Q: What does HSE give for the Ni-Sn compound NiSn (No. 194) (on the lattice of PtSn)?
A: The lowest optical phonon at the zone centre (negative if imaginary) is 90.14 cm⁻¹.

Task: estimate the rVV10 result for AsP₃O₄F₄ (No. 1).
Answer: lowest optical phonon at the zone centre (negative if imaginary) 57.85 cm⁻¹

Task: estimate the optPBE-vdW result for the Ti-Ru-Pt-Al compound TiRu₂PtAl₂ (No. 65).
Answer: lowest optical phonon at the zone centre (negative if imaginary) 105.8 cm⁻¹

Q: What does GGA-PBEsol give for bismuth niobate (No. 36)?
A: The lowest optical phonon at the zone centre (negative if imaginary) is -86.78 cm⁻¹, the mean electronic relative permittivity is 6.606 and the long-wavelength refractive index (mean over directions) is 2.570.

Task: estimate the B3LYP+SOC result for high-temperature hexagonal barium monoaluminate (-0.75% uniaxial strain along [1-100]).
Answer: lowest optical phonon at the zone centre (negative if imaginary) 48.46 cm⁻¹

Task: estimate the GGA-PBEsol result for Cs2PbZn2Se4 (C2/m).
Answer: lowest optical phonon at the zone centre (negative if imaginary) 41.57 cm⁻¹, mean electronic relative permittivity 6.631 and long-wavelength refractive index (mean over directions) 2.575

Q: What does GGA-PBEsol give for Mg₂CuAlSe₄ (magnesium copper aluminum selenide) (No. 121) (+3% biaxial strain in the (100) plane, other dimensions held)?
A: The lowest optical phonon at the zone centre (negative if imaginary) is 68.58 cm⁻¹.

Q: What does PET-OMat-S (machine-learned potential) give for V₂AuC (vanadium gold carbide) (No. 166)?
A: The lowest optical phonon at the zone centre (negative if imaginary) is 75.51 cm⁻¹.

Q: What does GGA-PBEsol give for Cd4MgS5 (R3m)?
A: The lowest optical phonon at the zone centre (negative if imaginary) is 29.44 cm⁻¹.

Q: What does PET-OMat-S (machine-learned potential) give for the Ni-Au-In compound Ni₂AuIn (No. 123) (on the lattice of Pd2AuIn)?
A: The lowest optical phonon at the zone centre (negative if imaginary) is 56.24 cm⁻¹.

Task: estimate the PET-MAD-S 1.6 (machine-learned potential) result for Hf8Rh2AgAu (I4/mmm) (-3% biaxial strain in the (110) plane).
Answer: lowest optical phonon at the zone centre (negative if imaginary) 45.80 cm⁻¹

Q: What does CHGNet 0.3.0 (machine-learned potential) give for TiSe2 (Fd-3m)?
A: The lowest optical phonon at the zone centre (negative if imaginary) is 27.62 cm⁻¹.

Measurements on unstrained ZnSe (F-43m) find an electronic permittivity of 5.9 and a refractive index of 2.4 (infrared).
Task: estimate the r²SCAN result for sphalerite zinc(II) selenide (-3% uniaxial strain along [001]).
Answer: lowest optical phonon at the zone centre (negative if imaginary) 204.7 cm⁻¹, mean electronic relative permittivity 6.413 and long-wavelength refractive index (mean over directions) 2.532

Task: estimate the LDA result for 1T-titanium(IV) sulfide.
Answer: lowest optical phonon at the zone centre (negative if imaginary) 183.9 cm⁻¹

Task: estimate the HSE result for KInH2F4 (I422).
Answer: lowest optical phonon at the zone centre (negative if imaginary) -53.79 cm⁻¹

Q: What does GGA-PBEsol give for MgCaTe₂ (magnesium calcium telluride) (No. 123)?
A: The lowest optical phonon at the zone centre (negative if imaginary) is 40.69 cm⁻¹.

Task: estimate the GGA-PBEsol result for In₆N₃PAs₂ (No. 157) (at 4 GPa).
Answer: lowest optical phonon at the zone centre (negative if imaginary) 43.30 cm⁻¹

Q: What does PET-OMAD-S (machine-learned potential) give for the Mg-Ag-Cu compound MgAg₂Cu (No. 139) (+2.4% biaxial strain in the (110) plane)?
A: The lowest optical phonon at the zone centre (negative if imaginary) is 79.23 cm⁻¹.

Q: What does PET-MAD-S 1.6 (machine-learned potential) give for the Ta-Ag-Cu compound Ta₂AgCu (No. 99)?
A: The lowest optical phonon at the zone centre (negative if imaginary) is 114.2 cm⁻¹.

Task: estimate the HSE result for Ru₂CuPtO₈ (ruthenium copper platinum oxide) (No. 71).
Answer: lowest optical phonon at the zone centre (negative if imaginary) -173.8 cm⁻¹

Task: estimate the r²SCAN result for Sn2CGe (P63mc) (-2.4% biaxial strain in the (10-10) plane).
Answer: lowest optical phonon at the zone centre (negative if imaginary) 36.07 cm⁻¹

Task: estimate the r²SCAN result for the Pd-Ni-Al compound PdNi₂Al (No. 123) (at 2.5 GPa).
Answer: lowest optical phonon at the zone centre (negative if imaginary) 160.6 cm⁻¹

Task: estimate the r²SCAN result for SiGe₇ (No. 115) (-1% uniaxial strain along [110]).
Answer: lowest optical phonon at the zone centre (negative if imaginary) 74.45 cm⁻¹

Task: estimate the rVV10 result for 2H-tungsten diselenide (+4.5% shear strain between [11-20] and [0001]).
Answer: lowest optical phonon at the zone centre (negative if imaginary) 17.29 cm⁻¹

Q: What does PET-MAD-S 1.6 (machine-learned potential) give for Pb₃Ge₂S₃Se₂ (No. 160)?
A: The lowest optical phonon at the zone centre (negative if imaginary) is 22.24 cm⁻¹.

Task: estimate the SevenNet-l3i5+D3(BJ) (machine-learned potential) result for OsCs₂O₂Cl₄ (No. 12).
Answer: lowest optical phonon at the zone centre (negative if imaginary) 19.89 cm⁻¹

Q: What does GGA-PBEsol give for Cd3Zn2Te5 (I-4m2)?
A: The lowest optical phonon at the zone centre (negative if imaginary) is 25.09 cm⁻¹.

Task: estimate the vdW-DF2 result for Cs2NaCaF6 (Fm-3m) (at 6 GPa).
Answer: lowest optical phonon at the zone centre (negative if imaginary) 78.13 cm⁻¹

Q: What does PET-OMat-S (machine-learned potential) give for HfBa₂S₂Se₂ (No. 139) (+2.4% biaxial strain in the (001) plane, other dimensions held)?
A: The lowest optical phonon at the zone centre (negative if imaginary) is 34.76 cm⁻¹.

Q: What does SevenNet-l3i5 (machine-learned potential) give for GaSnSb (gallium tin antimonide) (No. 164)?
A: The lowest optical phonon at the zone centre (negative if imaginary) is 21.09 cm⁻¹.

Q: What does GGA-PBEsol give for InGaAl₃As₅ (indium gallium aluminum arsenide) (No. 160)?
A: The lowest optical phonon at the zone centre (negative if imaginary) is 38.60 cm⁻¹, the mean lattice thermal conductivity at 300 K is 18.71 W/(m K), the lattice thermal conductivity across the c axis at 300 K is 22.89 W/(m K) and the mean lattice thermal conductivity at 300 K with a single isotope of each element is 18.78 W/(m K).

Q: What does HSE06+D3 give for strontium iodide (No. 166)?
A: The lowest optical phonon at the zone centre (negative if imaginary) is 67.90 cm⁻¹.